## D022 Al3V [I4/mmm]
PBE results
DOS near EF (about ±0.4 eV): 0.294 states/eV per atom

## CNbTa [P3m1], Sc_Nb defect (site 1 of 3), 16.7% Sc
PBEsol results
DOS near EF (about ±0.4 eV): 0.475 states/eV per atom

## AlGa4N4P [R3m], neutral V_N defect (site 2 of 4), 30-atom cell
PBEsol results
DOS near EF (about ±0.4 eV): 0.159 states/eV per atom

## CSi [I4/mmm], under +2% of biaxial strain in the (001) plane
LDA results
remark: doubtful
DOS near EF (about ±0.4 eV): 0.131 states/eV per atom

## MnP-type GePd [Pnma], Si_Ge defect, 1 in 16
PBEsol results
DOS near EF (about ±0.4 eV): 0.281 states/eV per atom

## C5Ta3W3 [Cm]
LAK results
DOS near EF (about ±0.4 eV): 0.334 states/eV per atom

## HfSnTe4 [Imma]
r²SCAN results
DOS near EF (about ±0.4 eV): 0.447 states/eV per atom

## GePdTi [P-62m]
revTPSS results
DOS near EF (about ±0.4 eV): 0.604 states/eV per atom

## O4RuTi [P-42_1m], neutral V_O defect (next to 1 Ru and 2 Ti), 24-atom cell
r²SCAN results
DOS near EF (about ±0.4 eV): 0.410 states/eV per atom

## B2 CaHg
r²SCAN results
DOS near EF (about ±0.4 eV): 0.538 states/eV per atom

## TiP [P63/mmc], neutral P vacancy (site 2 of 2), 32-atom cell
PBE results
DOS near EF (about ±0.4 eV): 0.542 states/eV per atom

## θ-Al2Cu [I4/mcm], neutral Al vacancy, 24-atom cell
LDA results
DOS near EF (about ±0.4 eV): 0.376 states/eV per atom

## Ta6Ni16Si7 [Fm-3m], Bi substituting for Si (site 1 of 2), 1 in 7
LDA results
DOS near EF (about ±0.4 eV): 0.726 states/eV per atom

## L10 PdPt, neutral V_Pd defect, 32-atom cell
r2SCAN+D3(BJ)-ATM results
DOS near EF (about ±0.4 eV): 1.388 states/eV per atom

## VW2Si3Ge3 [Cm]
AM05 results
DOS near EF (about ±0.4 eV): 0.300 states/eV per atom

## HfMo2S4Te4Ti [P3m1]
r²SCAN results
DOS near EF (about ±0.4 eV): 0.366 states/eV per atom

## C14 Laves phase Co2Ta
r²SCAN results
DOS near EF (about ±0.4 eV): 1.341 states/eV per atom

## Si5Sn3 [R3m], Sb_Sn defect (site 1 of 3), under +1.6% of biaxial strain in the (0001) plane, 16.7% Sb
revPBE results
DOS near EF (about ±0.4 eV): 0.224 states/eV per atom

## PdTe [P42/m], neutral Te-on-Pd antisite (site 2 of 3), 32-atom cell
PBEsol results
DOS near EF (about ±0.4 eV): 0.357 states/eV per atom

## C15 CaIr2 [Fd-3m], neutral B interstitial, 24-atom cell
RPBE results
DOS near EF (about ±0.4 eV): 0.731 states/eV per atom

## Ni
LAK results
DOS near EF (about ±0.4 eV): 1.087 states/eV per atom
spin polarisation of the electronic states near the Fermi level: -77.45 %
maximum site-projected spin moment: 0.841 μB
experimental value: ordered moment = 0.62 μB (for Ni, neutron scattering)

## PdPtSi2 [Pmn2_1]
r²SCAN results
DOS near EF (about ±0.4 eV): 0.248 states/eV per atom

## marcasite FeTe2 [Pnnm]
PBEsol results
DOS near EF (about ±0.4 eV): 0.380 states/eV per atom

## Al6TaTi [Cmmm], neutral V_Ta defect, 32-atom cell
LDA results
DOS near EF (about ±0.4 eV): 0.329 states/eV per atom